Computed values

When SrAs in P6̄2m is calculated with r2SCAN meta-GGA, the E_f is -1.29 eV per atom.
We ran r2SCAN meta-GGA on CuFe₂InTe₄ in I4̄2m and found that its E_f is -0.17 eV per atom.
We ran DFT (PBE) on CuVO₃ in Im3̄ and found that its E_f is -1.60 eV per atom.
We ran r2SCANh on KTaTeO₆ in Imma and found that its E_f is -2.12 eV per atom.
We ran r2SCAN+rVV10 on tripotassium tetrathiovanadate in I4̄3m and found that its E_f is -1.34 eV per atom.
We ran r2SCAN meta-GGA on LaRhBiSb in P4/nmm and found that its E_f is -0.89 eV per atom.
When Li₅MnO₄ in C2/m is calculated with DFT (PBE), the E_f is -1.85 eV per atom.
When Ba₃YBi₂ in P4/mmm (spin-paired calculation) is calculated with r2SCAN meta-GGA, the E_f is -0.91 eV per atom.
We ran r2SCAN+D3 on elemental iodine in C2/m (spin-paired calculation) and found that its E_f is 0.00 eV per atom.
When ThCr2Si2-type BaZn₂P₂ is calculated with HSE06 hybrid DFT, the E_f is -0.79 eV per atom.
We ran r2SCAN+rVV10 on ordered Sr₀.₇₅Ca₀.₂₅O in Pm3̄m and found that its E_f is -3.06 eV per atom.
We ran r2SCAN meta-GGA on ScBe₂C₂ in P3̄m1 and found that its E_f is -0.33 eV per atom.
We ran r2SCAN meta-GGA on CsInBr₂ in C2/c and found that its E_f is -1.38 eV per atom.
When CaMgP₂Se₆ in R3 is calculated with r2SCAN+rVV10, the E_f is -0.87 eV per atom.
When hcp Ni in P63/mmc is calculated with r2SCAN meta-GGA, the E_f is 0.05 eV per atom.
When (N2H4)(As4S4) in C2 is calculated with r2SCAN+D4, the E_f is -0.13 eV per atom.
We ran HSE06 hybrid DFT on lithium calcium aluminium fluoride in P4₂nm and found that its E_f is -3.69 eV per atom.
When Ba₂FeUO₆ in I4/mmm is calculated with r2SCAN+U, the E_f is -3.09 eV per atom.
We ran DFT (PBE) on K₃TaTe₄ in I4̄3m and found that its E_f is -0.78 eV per atom.
We ran r2SCAN+rVV10 on Na₃PaSe₄ in P2/c and found that its E_f is -1.53 eV per atom.
When Na₂PtO₃ in Fddd is calculated with r2SCAN meta-GGA, the E_f is -1.33 eV per atom.
When Ca₂Pt₃ in Cmce is calculated with r2SCAN meta-GGA, the E_f is -1.00 eV per atom.
When potassium tin tribromide in R3c is calculated with r2SCAN+rVV10, the E_f is -1.27 eV per atom.
When YMnFeO4 in P2/m is calculated with r2SCAN meta-GGA, the E_f is -2.55 eV per atom.
We ran r2SCAN+U on ferrous orthotitanate in C2/m and found that its E_f is -2.17 eV per atom. In the lab, Fe2TiO4 (alloy, Fd-3m) shows a formation enthalpy of -1491 kJ/mol (298.15 K, assessed from experimental phase-equilibrium data).
When Rh₃CuGa₂ in P3̄m1 is calculated with DFT (PBEsol), the E_f is -0.53 eV per atom.
When Sc2Ir3Ge in P63/mmc is calculated with r2SCAN meta-GGA, the E_f is -0.91 eV per atom.
When Hf₆NiGe₂ in I4/m is calculated with r2SCAN meta-GGA, the E_f is -0.56 eV per atom.
We ran r2SCAN meta-GGA on RbNaSn2 in P21/c and found that its E_f is -0.30 eV per atom.
We ran r2SCAN meta-GGA on LaAuS₂ in R3̄m and found that its E_f is -1.52 eV per atom.
We ran r2SCAN+rVV10 on CsCuCd₃Te₄ in C222 and found that its E_f is -0.57 eV per atom.
We ran r2SCAN+U on Cs4CoTiO6 in Amm2 and found that its E_f is -1.97 eV per atom.